Calculated properties

Q: What does rVV10 give for ZrAs2O6F2 in P-3m1 (at 8 GPa) (remark: without LO-TO splitting)?
A: The maximum zone-center phonon frequency (no LO-TO splitting) is 985 1/cm.

Q: What does CHGNet 0.3.0 (machine-learned potential) give for MgHg4S4Se in R3m, #160 (biaxially strained by -1.6% in the (0001) plane)?
A: The cell volume per atom is 27 Å³/atom.

Task: estimate the PBEsol+D3(BJ) result for BeZnI3Br in P1, #1 (remark: doubtful: it includes the strain energy of another functional's geometry).
Answer: E_form -0.9 eV atom⁻¹

Q: What does GGA-PBEsol give for CdPb4SSe4 in I-4m2, #119 (remark: without LO-TO splitting)?
A: The maximum zone-center phonon frequency (no LO-TO splitting) is 220 1/cm.

Task: estimate the PET-MAD-S 1.6+D3(BJ) (machine-learned potential) result for AgCuHgGeSe4 in I-4 (-0.5% biaxial strain in the (100) plane).
Answer: E_strain 0.156 meV atom⁻¹ and half-trace of the in-plane stress tensor (compression negative) -0.223 GPa

Task: estimate the HISS+SOC result for BaZnOTe in P3m1, #156.
Answer: theoretical electronic band gap 3.0 eV

Q: What does LDA give for AgCuTlInSe4 in I-4, #82?
A: The cell volume per atom is 26 Å³/atom.

Task: estimate the PBE0-1/3 result for Cs3RbS2 in P-4m2, #115 (pressurized to 1.5 GPa).
Answer: theoretical direct band gap 4.286 eV

Q: What does GGA-PBEsol give for ScTaC2 in R-3m?
A: The bulk modulus B is 248 GPa.

Task: estimate the LDA result for AgCu3Pt2 in P3m1, #156.
Answer: density of states N(E) averaged over approximately EF ± 0.2 eV 0.367 states/eV per atom

Task: estimate the PET-OMAD-S (machine-learned potential) result for Hf5BN4 in I4/m, #87.
Answer: elastic stiffness c44 127.0 GPa, Voigt-Reuss-Hill Poisson ratio ν_VRH 0.234, polycrystalline longitudinal sound velocity 5.734 km s⁻¹, aggregate shear-wave velocity VS 3.381 km s⁻¹ and elastic Debye temperature θD 489.6 K

Task: estimate the PET-OMat-S (machine-learned potential) result for HfZrMn4 in F-43m, #216 (uniaxial strain ∥ [110]: -1%).
Answer: lowest Γ-point phonon frequency excluding acoustic modes (imaginary reported as negative) 131.7 1/cm

Q: What does HSE06+D3(BJ) give for CdHg5S4Se2 in P1, #1?
A: The theoretical electronic band gap is 1.7 eV.

Q: What does r²SCAN give for Sc2Pb in P63/mmc (on the lattice of Sc2Sn) (remark: without LO-TO splitting)?
A: The maximum zone-center phonon frequency (no LO-TO splitting) is 236 1/cm.

Q: What does HSE06+D3 give for TiAsPO6F2 in P3m1?
A: The theoretical electronic band gap is 4.2 eV.

Task: estimate the rVV10 result for MgSbO2F in P21/m, #11 (uniaxial strain ∥ [001]: -1%).
Answer: cell volume per atom 14 Å³/atom

Q: What does r2SCAN+D3(BJ) give for MgAcSiBr in R-3m, #166?
A: The hole effective mass mh* harmonically averaged over directions is 0.716 mₑ.

Q: What does optB86b-vdW give for Co2Ni4In2BC in I4/mmm, #139?
A: The net magnetization is 0.1 μB/atom.

Q: What does r²SCAN give for CaTi2Ir2 in I4/mmm, #139?
A: The E_form is -0.8 eV atom⁻¹.

Task: estimate the r²SCAN result for Fr2LuAgI5Br in I4mm, #107.
Answer: hole effective mass mh* harmonically averaged over directions 0.603 mₑ, ω_max(Γ) of the simulation cell 158.8 1/cm and enthalpy of mixing ΔH_mix from the Fm-3m end members Fr2LuAgBr6 and Fr2LuAgI6 4.184 meV atom⁻¹

Task: estimate the rVV10 result for Ge2AsPSe2 in P-1.
Answer: E_form -0.1 eV atom⁻¹

Q: What does LDA give for SrZn2Ge2 in P-3m1, #164 (at the lattice parameters of SrSn2Ge2)?
A: The density of states N(E) averaged over approximately EF ± 0.2 eV is 0.616 states/eV per atom.

Q: What does r2SCAN+D3(BJ)-ATM+SOC give for AcRhH6 in R-3m, #166?
A: The electron effective mass is 0.51 mₑ.

Task: estimate the HSE06 result for Li2MgThTe4 in P2/m, #10.
Answer: cell volume per atom 28 Å³/atom

Task: estimate the PBE0+SOC result for Cd4Pb2SSe5 in P3m1.
Answer: theoretical direct band gap 2.235 eV

Task: estimate the GGA-PBEsol result for K2HgSe in Fm-3m.
Answer: lowest Γ-point phonon frequency excluding acoustic modes (imaginary reported as negative) 46.55 1/cm, average ε∞ 6.685, long-wavelength index of refraction (isotropic average) 2.586 and optical birefringence (extraordinary minus ordinary) 0.000

Task: estimate the Hartree-Fock result for MgHgZnSe3 in P3m1 (-3% biaxial strain in the (11-20) plane).
Answer: E_strain 15.29 meV atom⁻¹ and half-trace of the in-plane stress tensor (compression negative) -2.910 GPa

Q: What does r²SCAN give for NaCl-type BaO?
A: The ω_max(Γ) of the simulation cell is 189.1 1/cm.

Task: estimate the HSE06 result for WTiN in P2/m, #10.
Answer: theoretical electronic band gap 0.0 eV

Task: estimate the r²SCAN result for ZnSe in R3m, #160.
Answer: cell volume per atom 23 Å³/atom
Experiment gives ZnSe (F-43m) a volume of 22.76 Å³/atom (diffraction).

Q: What does r²SCAN give for Hg3ZnSe4 in R3m, #160 (biaxially strained by +2% in the (11-20) plane) (remark: without LO-TO splitting)?
A: The maximum zone-center phonon frequency (no LO-TO splitting) is 206 1/cm.

Q: What does GGA-PBEsol give for WCr2 in Fd-3m, #227?
A: The cell volume per atom is 13 Å³/atom.